Experiment gives CdCN2 (R-3m) a = 3.532, c = 14.555 Å (diffraction). With DFT-r2SCAN, we obtain for cadmium cyanamide (R-3m, #166) a lattice constant a of 3.547 Å, a lattice constant c of 14.55 Å, a density of 4.790 g/cm³, a mean distance to the nearest neighbour of 1.514 Å, a shortest distance from N to its first shell of neighbours of 1.228 Å and a longest distance from N to its first shell of neighbours of 1.228 Å.

Calculations on MoMn2O6 (P-31m, #162) with DFT-r2SCAN yield a formation energy of -2.04 eV/atom.

With HISS+SOC, we obtain for ordered AlP0.4Sb0.6 (Imm2, #44) a calculated smallest direct gap of 1.528 eV.

With DFT-PBEsol, we obtain for RbKMg2Sb2 (P4mm) (remark: doubtful) a static dielectric constant of 12.5.

Calculations on TlMgInCl6 (P312) with DFT-PBEsol yield a lowest optical phonon at the zone centre (negative if imaginary) of 37.42 cm⁻¹, a mean electronic relative permittivity of 3.279, a long-wavelength refractive index (mean over directions) of 1.811 and a birefringence (extraordinary less ordinary index) of -0.009.

With MACE-MPA-0+D3(BJ) (machine-learned potential), we obtain for SnWMoS6 (Cm) (+2% uniaxial strain along [010]) a lowest optical phonon at the zone centre (negative if imaginary) of 46.44 cm⁻¹.

With PET-OMAD-S (machine-learned potential), we obtain for Al2Si2AsP (Cm) a formation energy of -0.28 eV/atom.

Calculations on white tin (tin) ((100)-plane biaxial strain: +0.8%) with WC+SOC yield a density of states within about 0.2 eV of the Fermi level of 0.491 states/eV per atom and a mean Fermi velocity of 12.11 10⁵ m/s.

Calculations on NaZnSeH (R-3m, #166) ((11-20)-plane biaxial strain: +0.75%) with DFT-r2SCAN yield a lattice constant c of 32.55 Å, a density of 3.788 g/cm³, a mean distance to the nearest neighbour of 2.108 Å, a shortest distance from Se to its first shell of neighbours of 2.484 Å, a longest distance from Se to its first shell of neighbours of 2.491 Å and a strain normal to the (11-20) plane of -0.420 %.

With HLE17, we obtain for Fe2PtPd (P4/mmm, #123) (+2.4% equibiaxial strain in (001), other strain components zero) a density of states within about 0.2 eV of the Fermi level of 0.857 states/eV per atom, a mean Fermi velocity of 3.635 10⁵ m/s, a spin polarisation near the Fermi level of -75.99 % and a largest spin moment on one atom of 3.195 μB.

Calculations on barium zinc fluoride (Cmcm, #63) with DFT-r2SCAN (remark: without LO-TO splitting) yield a highest zone-center phonon frequency of 530 cm-1.

Calculations on Mo6RhAg (Pm-3, #200) with DFT-r2SCAN yield a formation energy of 0.23 eV/atom.

With DFT-HSE06, we obtain for FeIr2 (P-3m1, #164) a calculated band gap of 0.00 eV.

Calculations on B2 HfNi with DFT-PBEsol yield a volume of 15.5 Å³/atom.

Experimentally, unstrained Mg2C (cubic, Fm-3m) has a density of 2.503 g/cm³. With DFT-r2SCAN, we obtain for dimagnesium carbide (Fm-3m, #225) ((001)-plane biaxial strain: +3%) a density of 2.378 g/cm³, a mean distance to the nearest neighbour of 2.396 Å, a shortest distance from C to its first shell of neighbours of 2.396 Å, a longest distance from C to its first shell of neighbours of 2.396 Å and a strain normal to the (001) plane of 0.113 %.

Calculations on Cd2Zn3S3Te2 (R3m, #160) with PET-MAD-S 1.6 (machine-learned potential) yield an elastic constant C44 of 18.18 GPa, a Poisson's ratio (Hill average) of 0.325, a longitudinal speed of sound in a polycrystal of 4.038 km/s, a transverse speed of sound in a polycrystal of 2.058 km/s and an elastic Debye temperature of 233.9 K.

With HSE03+SOC, we obtain for ScMo5 (Cmmm, #65) a density of states within about 0.2 eV of the Fermi level of 0.479 states/eV per atom.

Calculations on MgYAuGa (F-43m, #216) (+2% axial strain in the [110] direction) with DFT-PBEsol yield an energy relative to the unstrained cell of 2.427 meV/atom and a uniaxial stress, positive in tension of 1.837 GPa.

Calculations on BaGa2H6 (R3m, #160) with r²SCAN+rVV10 (remark: doubtful) yield a mean electron effective mass of 1.23 m_e.

Calculations on BaMn2Ge2 (I4/mmm) with DFT-PBEsol yield a volume of 20.2 Å³/atom.

Calculations on ordered In0.5Al0.5N (R-3m, #166) (P = 5 GPa) with PBEsol on HSE06 bands+SOC yield an electron mobility at 300 K (mean over directions) of 882.6 cm²/(V s), an electron mobility at 300 K (in the basal plane) of 839.0 cm²/(V s), an electron mobility at 300 K (along c) of 969.8 cm²/(V s), a hole mobility at 300 K (mean over directions) of 79.92 cm²/(V s), a hole mobility at 300 K (in the basal plane) of 56.66 cm²/(V s) and a hole mobility at 300 K (along c) of 126.5 cm²/(V s).

Calculations on NaBeAs (P-6m2) with PBEsol+D3(BJ) yield a bulk modulus of 51 GPa.

With r²SCAN+rVV10, we obtain for CaCoCu2 (R3m, #160) a volume of 18.0 Å³/atom.

With DFT (LDA), we obtain for Sr3LaY3O9 (R3, #146) a mean electron effective mass of 0.44 m_e.